First-principles data

formula; space group; system; functional; calculated smallest direct gap [eV]; measured
zinc-blende CdTe (110) surface; F-43m, #216; 11.7 Å film; PBE0@PBE; 2.596; bulk CdTe (F-43m): band gap 1.5 eV (bulk)
AlGe2SbSe5; P3m1, #156; -; DFT-LDA; 0.551; -
Bi2O2Se (101) surface; I4/mmm, #139; 11.1 Å film; HSE06@PBE; 2.200; -
Ga2SeTe; P-3m1, #164; free-standing 2D crystal, 1 layer; DFT-LDA; 1.203; GaTe0.5Se0.5 (alloy, monoclinic, C2/m): band gap 1.8 eV (nanostructure, photoluminescence)
scheelite-type O4PbW (001) surface; -; 8.9 Å film; PBE0@PBE; 5.173; bulk O4PbW (scheelite, I41/a): band gap 3.9 eV
Au4IN (100) surface; I-4m2, #119; 3.6 Å film; r2SCAN meta-GGA; 0.179; -
wolframite InTaO4; P2/c; (001) surface, 7.8 Å film; r2SCAN meta-GGA; 3.178; -
HfOS (001) surface; P213, #198; 8.5 Å film; DFT (PBEsol); 2.388; -